Compound, Space group, System, Theory, Remark, Result, experimental value
HfSn₂SSe₅, P3m1, -, HSE06+D3(BJ), -, calculated lowest direct bandgap 1.647 eV; mh* (harmonic average over directions) 0.494 m0, -
AlBAs2, P-4m2, -1% biaxial strain in the (001) plane, RS-DDH, -, calculated lowest direct bandgap 1.294 eV, -
SiSn, P6₃mc, -1.5% biaxial strain parallel to (0001), HSE06, -, "calculated lowest direct bandgap 1.175 eV; strain-induced change in total energy 6.126 meV/atom; average in-plane normal stress (+ tensile, − compressive) -2.471 GPa", -
Nowotny–Juza LiZnAs, -, -, M11, -, calculated lowest direct bandgap 5.854 eV, "band gap 1.51 eV (300 K, optical absorption edge)"
ScZnGaO₄, Imma, -, evGW0@r²SCAN, -, calculated lowest direct bandgap 4.956 eV, -
SnSi₇, Pmm2, pressure: 1 GPa, HSE06, -, calculated lowest direct bandgap 0.934 eV, -
PBiO₅, C2/c, -, HSE06, -, calculated lowest direct bandgap 2.500 eV, -
MgHg₂ZnTe₄, R3m, -, HSE06, -, calculated lowest direct bandgap 0.743 eV; mh* (harmonic average over directions) 0.161 m0, -
MgZnIn4O8, F-43m, -1.5% uniaxial strain along [111], optPBE-vdW, -, calculated lowest direct bandgap 1.759 eV, -
Hg₃ZnS₄, Amm2, pressure: 2 GPa, HISS, -, calculated lowest direct bandgap 1.397 eV, -
CdSnGeZnS₄, Pm, -, evGW0@r²SCAN, "doubtful: differences from other cells or methods may come from unequal k-meshes, smearings or other settings", calculated lowest direct bandgap 1.846 eV, -
HfGeO₄, P4̄2₁m, -, r2SCAN, -, calculated lowest direct bandgap 3.264 eV, -
Ga₄AlAs₂P₃, Imm2, -, GW (G0W0 from r²SCAN), -, calculated lowest direct bandgap 2.285 eV, -
MgC₂, P4₂/mnm, -, LC-ωPBE, -, calculated lowest direct bandgap 9.108 eV, -
CaPtSe₆, P1̄, -, HSEsol, -, calculated lowest direct bandgap 1.231 eV, -
half-Heusler NaCdAs, -, -, LC-ωPBE, -, calculated lowest direct bandgap 4.478 eV, -
Ca₂PbSe₃, P3̄m1, -, LDA, -, calculated lowest direct bandgap 1.516 eV, -
Al2GaB2P5, Cm, "+4.5% uniaxial strain along [010], other dimensions held", LDA, -, calculated lowest direct bandgap 0.667 eV, -
InGa₅Sb₆, P3m1, -2% biaxial strain parallel to (101̄0), HSE12s, -, "calculated lowest direct bandgap 0.283 eV; strain-induced change in total energy 9.182 meV/atom; average in-plane normal stress (+ tensile, − compressive) -2.571 GPa", -
Al₂IBr, C2/m, -, HSE06+D3(BJ), -, calculated lowest direct bandgap 1.291 eV; mh* (harmonic average over directions) 0.337 m0, -
Li2BaGeSe2S2, Fmm2, -, GW (G0W0 from PBEsol), -, calculated lowest direct bandgap 3.151 eV, -
MgCd₂HgSSe₃, Pm, -, r2SCAN, -, calculated lowest direct bandgap 0.943 eV, -
GaAlN₂, R3̄m, -, r²SCAN+D4, -, calculated lowest direct bandgap 3.188 eV, -
Al₂PAs, P4̄m2, "-3% (110) biaxial strain, out-of-plane dimension fixed", HSE06, -, calculated lowest direct bandgap 1.923 eV, -